Simulation summary

1. TiI2F2 (R3): r2SCAN+rVV10 mean atomic volume 27.1 Å^3/atom
2. ZrFeIr3Pt (I4/mmm): r²SCAN mean atomic volume 14.9 Å^3/atom
3. FeCoRhGa (F-43m): r²SCAN mean atomic volume 12.6 Å^3/atom
4. NaFe2O4 (P-1): r²SCAN mean atomic volume 11.8 Å^3/atom
5. LaPt2Al2 (I4/mmm): r²SCAN mean atomic volume 19.7 Å^3/atom
6. MnFeF4 (I41md): r2SCAN+U+rVV10 mean atomic volume 12.6 Å^3/atom
7. Mg3Ni4O8 (C2/m): r2SCAN+U mean atomic volume 9.6 Å^3/atom
8. BiZn2O2(PO4) (Pnma): r²SCAN mean atomic volume 12.3 Å^3/atom
9. Ce2Mg8As7 (R-3m): r²SCAN mean atomic volume 22.8 Å^3/atom
10. Ba3CrSbO3 (P63/m): r2SCAN+rVV10 mean atomic volume 23.7 Å^3/atom
11. RbZnGaF6 (Imma), no spin: r2SCAN+U mean atomic volume 14.9 Å^3/atom
12. hexagonal K3Bi (P63/mmc): GGA-PBE mean atomic volume 46.7 Å^3/atom [experimental value: volume 45.17 Å³/atom (diffraction)]
13. MnThI6 (C2/m): r2SCAN+U mean atomic volume 49.6 Å^3/atom
14. Cs2PbVI6 (P21/c): GGA-PBE mean atomic volume 44.2 Å^3/atom
15. K2NiPtF6 (Fm-3m): GGA-PBE mean atomic volume 15.1 Å^3/atom
16. NiP3 (Im-3): r²SCAN mean atomic volume 14.8 Å^3/atom [experimental value: volume 14.92 Å³/atom (diffraction)]
17. Mn2FeIr4Ga (I4/mmm): r²SCAN mean atomic volume 13.8 Å^3/atom
18. Bi2FeAlO6 (R3): GGA-PBE mean atomic volume 12.3 Å^3/atom
19. WCl4 (Fdd2): r2SCAN+U+rVV10 mean atomic volume 24.0 Å^3/atom
20. NaLiThN2 (P3m1): r²SCAN mean atomic volume 15.0 Å^3/atom
21. MnCo2RhP2 (Pmn21): GGA-PBE mean atomic volume 11.7 Å^3/atom
22. CaMg3CdTe5 (R3m): r²SCAN mean atomic volume 36.0 Å^3/atom
23. Li3SbO4 (P2/c): r2SCAN+rVV10 mean atomic volume 9.3 Å^3/atom [experimental value: volume 9.49 Å³/atom (293 K, diffraction)]
24. CsLiO (I4/mmm): r²SCAN mean atomic volume 24.2 Å^3/atom